Simulation summary

AM05 run on MnP-type PtGe [Pnma] finished: energy of formation = -0.50 eV per atom [observed: formation enthalpy -91 kJ/mol (by direct synthesis calorimetry)]
DFT-PBE run on cubic CeAl2 (cerium dialuminide) [#227] finished: energy of formation = -0.46 eV per atom [observed: formation enthalpy -150 kJ/mol (give or take 0.021, at 300 K, by direct isoperibol calorimetry)]
DFT (LDA) run on Bi2Hg3S2Cl8 [C2/m] finished: calculated band gap = 2.83 eV [observed: band gap 3.26 eV (optical measurement)]
DFT-PBE run on Tl-2212 (Tl-2212) finished: longitudinal speed of sound = 4.37 km/s, transverse speed of sound = 2.43 km/s, Debye temperature = 323 K [observed: Debye temperature 255 K (calorimetric, low-temperature limit)]
HSE06 with spin-orbit coupling run on cubic cesium lead chloride [#221], geometry from r2SCAN plus rVV10 nonlocal correlation finished: calculated least direct gap = 1.36 eV
RPBE run on tetragonal spinel manganese(II,III) oxide (remark: without LO-TO splitting) finished: top optical phonon = 572 cm⁻¹ [observed: highest zone-centre phonon 660 cm⁻¹ (tetragonal spinel, single crystal, 300 K, Raman scattering)]
HSE06+D3 run on cubic Cr23C6 [#225] finished: energy of formation = 0.17 eV per atom [observed: formation enthalpy -328.4 kJ/mol (cubic, 298 K)]
RPBE run on Mg4Nb2O9 [P-3c1] finished: energy of formation = -2.57 eV per atom [observed: formation enthalpy -4424 kJ/mol (powder, DSC heat of reaction of MgO with Nb2O5)]
rVV10 run on 3C-silicon carbide finished: isotropic shear modulus = 189 GPa, isotropic Young's modulus = 434 GPa, isotropic Poisson's ratio = 0.148, elastic constant C11 = 382 GPa, elastic constant C12 = 117 GPa, elastic constant C13 = 117 GPa [observed: shear modulus 192 GPa (zinc blende (3C, beta), quoted earlier experiment), Young's modulus 430 GPa (β, cubic), Poisson's ratio 0.16 (β, cubic, polycrystal, chemical vapor deposited), C11 395 GPa, C12 142 GPa (β, single crystal, 298 K)]
HISS run on tetragonal Sr3Cu2Sc2O5S2 [#139], r2SCAN-optimized structure finished: calculated least direct gap = 3.72 eV [observed: band gap 3.1 eV]
DFT-HSE06 run on orthorhombic barium orthosilicate [#62] finished: volume = 16.0 Å³ per atom [observed: volume 15.84 Å³/atom (diffraction)]
vdW-DF3-opt2 run on tetragonal Pb4Ga4GeS12 [#114] finished: energy of formation = -0.64 eV per atom
r²SCAN+U run on h-yttrium manganite [#185] finished: net moment = 0.27 μB per atom [observed: YMnO3 (hexagonal, P63cm): saturation moment per atom 0.04 μB (in a saturating field, average per Mn over oxygen-deficient strained film on Al2O3 with coexisting ferromagnetic and antiferromagnetic regions, SQUID magnetometry)]
vdW-DF-cx run on rock-salt CsH [Fm-3m] finished: isotropic shear modulus = 7.52 GPa, isotropic Young's modulus = 17.9 GPa, isotropic Poisson's ratio = 0.189, elastic constant C11 = 26.6 GPa, elastic constant C12 = 1.1 GPa, elastic constant C13 = 1.1 GPa
revPBE run on cubic zirconia finished: lattice constant a = 5.140 Å [observed: a = 5.07 Å (fluorite)]
BLYP run on corundum-type Mg4Ta2O9 finished: static permittivity = 13.8 [observed: static permittivity 11.5 (ceramic, at microwave frequency)]